formula; symmetry; case; theory; remark; result; experiment
CrCS; No. 31; (001) biaxial strain, ε∥ = +1.6%, ε⊥ = 0; PBEsol; -; "near-Fermi-level density of states (DOS, window half-width ≈ 0.2 eV) 0.672 states/eV per atom; ΔE vs. the undeformed cell 5.504 meV/atom; mean in-plane stress σ∥ (positive = tensile) 4.706 GPa"; -
BiSbSeTe2; No. 160; (0001) in-plane biaxial strain of +1.2%; PBE+D3(BJ); -; strain component in the direction normal to (0001) -1.333 %; -
AlZnScO4; No. 160; (0001) in-plane biaxial strain of +1%; PBEsol; -; strain component in the direction normal to (0001) -0.867 %; -
2H-SiC; -; -; PBE0@PBE; -; theoretical band-gap energy 3.8 eV; band gap 3.2 eV (2H)
zinc-blende ZnS; No. 216; -; PET-OMat-S+D3(BJ) (machine-learned potential); without LO-TO splitting; ω_max(Γ) 277 1/cm; highest zone-centre phonon 278 cm⁻¹ (at 16 K, by Raman scattering)
FeMn6O8; No. 12; -; r2SCAN; -; maximum local spin moment 4.360 μB; -
Zn7S4Se3; No. 160; (0001) biaxial strain, ε∥ = +2.4%, ε⊥ = 0; MACE-MPA-0 (machine-learned potential); -; "ΔE vs. the undeformed cell 11.11 meV/atom; mean in-plane stress σ∥ (positive = tensile) 3.221 GPa"; -
Cd3TeO6; No. 14; (010) in-plane biaxial strain of +1.5%; PBEsol; -; theoretical smallest valence-to-conduction band gap at the same k-point 0.536 eV; -
Pb3SO6; -; two-dimensional crystal; LDA; -; electron affinity χ 3.5 eV; -
TiCdH3F3; No. 47; +2.4% axial strain along [010] at fixed cross-section; PBEsol; -; magnetization M 0.0 μ_B/atom; -
TiMoSi2; No. 187; -; PBE; -; Debye temperature (elastic) 508.5 K; -
CV2; No. 164; -; r2SCAN; -; average volume per atom 11 A^3/atom; CV2 (Pbcn): volume 10.99 Å³/atom (diffraction)
WTiC; R3m; -; PBE; -; "theoretical density 10.56 g/cc; mean NN distance 2.111 Å; lattice parameter a 3.025 Å; cell length c 14.50 Å; average distance from the W site to its 3 nearest neighbors 2.117 Å"; -
AlBN2; No. 156; (0001) biaxial strain, ε∥ = -4.5%, ε⊥ = 0; PBE; -; theoretical smallest valence-to-conduction band gap at the same k-point 4.946 eV; -
cubic MoZnSr2O6; -; (110) in-plane biaxial strain of +2.25%; PBE; -; theoretical smallest valence-to-conduction band gap at the same k-point 2.321 eV; -
NbTiBa2O6; No. 123; (001) in-plane biaxial strain of +2%; PBE; -; "near-Fermi-level density of states (DOS, window half-width ≈ 0.2 eV) 0.229 states/eV per atom; ΔE vs. the undeformed cell 10.42 meV/atom; mean in-plane stress σ∥ (positive = tensile) 6.094 GPa"; -
PbO; -; sheet; MS2; -; ionization energy 4.7 eV; -
ZrGeO4; No. 119; -; PBEsol; -; bulk modulus K 180 GPa; ZrGeO4 (I41/a): bulk modulus 238 GPa
CdTe; P6422; -1% uniaxial strain along [0001]; Stillinger-Weber (force field); -; average volume per atom 32 A^3/atom; unstrained CdTe (F-43m): volume 34.01 Å³/atom (diffraction)
Ir3RuO8; No. 148; (11-20) in-plane biaxial strain of +2%; MACE-MPA-0 (machine-learned potential); -; "ΔE vs. the undeformed cell 10.97 meV/atom; mean in-plane stress σ∥ (positive = tensile) 8.443 GPa"; -
Pt4Ge3Si3; No. 187; +3% axial strain along [11-20] at fixed cross-section; r2SCAN; -; "near-Fermi-level density of states (DOS, window half-width ≈ 0.2 eV) 0.327 states/eV per atom; ΔE vs. the undeformed cell 9.127 meV/atom; uniaxial normal stress (compression negative) 5.754 GPa"; -
cubic TiSrO3; No. 221; +2.4% axial strain along [111] at fixed cross-section; PET-OMat-S (machine-learned potential); -; "ΔE vs. the undeformed cell 6.698 meV/atom; uniaxial normal stress (compression negative) 7.101 GPa"; -
MnCsP; No. 129; AFM, alternating (110) planes; LDA; doubtful: it includes the strain energy of another functional's geometry; E − EFM (FM-initialized reference) 125.1 meV per Mn atom; -
Al2CuIr; No. 186; -; PBE; -; near-Fermi-level density of states (DOS, window half-width ≈ 0.2 eV) 0.405 states/eV per atom; -